Calculated properties

* Cu4NiO5 [C2, #5]: r²SCAN volume 9.9 Å³ per atom
* RhSe6Zr2 [R-3, #148]: r²SCAN volume 25.0 Å³ per atom
* Mn2TiSn [Fm-3m]: r²SCAN volume 16.2 Å³ per atom
* LaCoSi2 [Cmcm]: r²SCAN volume 17.9 Å³ per atom
* C2K2N5V [Cmm2, #35]: r²SCAN volume 17.1 Å³ per atom
* BiO6OsTi [P312, #149]: r²SCAN volume 12.8 Å³ per atom
* SiTe3Y [R-3, #148]: r2SCAN+rVV10 volume 33.1 Å³ per atom
* lanthanum oxybromide [P4/nmm, #129]: vdW-DF3-opt2 volume 21.1 Å³ per atom; vs lab value: volume 21.31 Å³/atom (diffraction)
* F6SnZr [Fm-3m, #225]: r²SCAN volume 21.5 Å³ per atom; vs lab value: F6SnZr (P2/c): volume 13.83 Å³/atom (295 K, diffraction)
* α-CaAlF5 [C2/c]: r²SCAN volume 13.1 Å³ per atom; vs lab value: volume 13.09 Å³/atom (diffraction)
* Cl6Na2Tc [R-3, #148]: r2SCAN+rVV10 volume 23.9 Å³ per atom
* F12K4MnPd3 [P-1, #2]: HSE06 volume 15.3 Å³ per atom
* kesterite Cu2SiTe4Zn: r2SCAN+rVV10 volume 26.2 Å³ per atom
* SrZn2N2 [P-3m1]: r2SCAN+rVV10 volume 13.3 Å³ per atom
* O6RbScSe2 [P63mc, #186]: GGA-PBE volume 17.9 Å³ per atom; vs lab value: volume 16.57 Å³/atom (298 K, diffraction)
* FeNiS [Cmcm, #63]: r2SCAN+rVV10 volume 15.1 Å³ per atom
* potassium lutetium tetrafluoride [P21/m, #11]: r²SCAN volume 13.5 Å³ per atom
* Hf3Ti [R3m, #160]: r²SCAN volume 21.3 Å³ per atom
* C2HoLiN4 [Pnma, #62]: r2SCAN+rVV10 volume 13.2 Å³ per atom
* BaClInO2 [P63/mmc, #194]: r²SCAN volume 22.8 Å³ per atom
* AsIMg2 [R-3m, #166]: r²SCAN volume 25.1 Å³ per atom
* SnTaF7 [P21]: r2SCAN+rVV10 volume 14.6 Å³ per atom
* GeCl2 [P62]: rev-vdW-DF2 volume 30.1 Å³ per atom
* cubic perovskite cesium copper trichloride: r2SCAN+rVV10 volume 23.4 Å³ per atom; vs lab value: CsCuCl3 (P6122): volume 26.94 Å³/atom (diffraction)
* Cs5I4O2Sc [P-1, #2]: r²SCAN volume 45.5 Å³ per atom
* P3Rh2Sb3 [R-3, #148]: r²SCAN volume 20.6 Å³ per atom
* H2KO4Os [C2221, #20]: r²SCAN volume 10.4 Å³ per atom
* Ni5PtTi2 [Cmcm, #63]: r²SCAN volume 12.1 Å³ per atom
* BiCsZn [P63/mmc, #194]: r2SCAN+rVV10 volume 38.2 Å³ per atom
* Li2Ag5F12 [P-1]: r²SCAN volume 12.9 Å³ per atom
* AsClF7Sb [P-1, #2]: r2SCAN+D4 volume 17.1 Å³ per atom
* C5MoTaZr3 [R3m, #160]: r²SCAN volume 12.0 Å³ per atom